Simulation summary

| compound | space group | method | volume by the RPA [Å³ per atom] | experiment |
|---|---|---|---|---|
| Be₃(PO₄)₂·2H₂O | No. 15 | the RPA on the volume (on r²SCAN's orbitals) | 9.08 | volume = 9.15 Å³/atom (diffraction) |
| FeGa₄Al | No. 140 | the RPA on the volume (on r²SCAN's orbitals) | 15.80 | - |
| Fe₂NiB | No. 82 | the RPA on the volume (on r²SCAN's orbitals) | 9.91 | - |
| Ta4ZnB | P4/mcc | the RPA on the volume (on r²SCAN's orbitals) | 14.97 | - |
| MgInF₅ | No. 15 | the RPA on the volume (on r²SCAN's orbitals) | 14.23 | - |
| Mg3(BO3)(OH)2F | Pm | the RPA on the volume (on r²SCAN's orbitals) | 8.98 | - |